First-principles data

| Compound | Symmetry | Case | observed | Method | V/N [Å³ per atom] |
|---|---|---|---|---|---|
| NaScW₂O₈ | P3̄m1 | - | - | MS0 | 15.7 |
| Zr₂SnP | P6₃/mmc | - | - | PET-OMat-S (machine-learned potential) | 21.2 |
| CsO₄Cl | P4₂/nmc | - | CsO4Cl (F-43m): volume 21.01 Å³/atom (diffraction) | PBEsol | 19.7 |
| La₃SnN₂ | I4/mmm | - | - | PET-OMat-S (machine-learned potential) | 24.6 |
| NaCrSe₂ | P3̄m1 | at a pressure of 4.5 GPa | NaCrSe2 (R-3m) at ambient pressure: volume 20.50 Å³/atom (300 K, diffraction) | HSE06 | 19.4 |
| Cd₃Zn₃S₂Te₄ | P3m1 | - | - | HSE06 | 28.8 |
| TaTi₂O₆ | P312 | - | - | PBEsol | 10.7 |
| MgGa₂SiO₆ | R3 | - | - | SevenNet-0 (machine-learned potential) | 9.5 |
| AgAlTiSe4 | I-4 | - | - | r2SCAN | 26.5 |
| Rh₃Cu₂Ag₂ | Cmcm | - | - | PET-OMat-S (machine-learned potential) | 14.6 |
| C₂H₇N₃S₂ | P1̄ | at a pressure of 1 GPa | - | rVV10 | 9.4 |
| chalcopyrite ZnSiAs₂ | I4̄2d | -2.4% equibiaxial strain in (110) | - | HSE06 | 20.9 |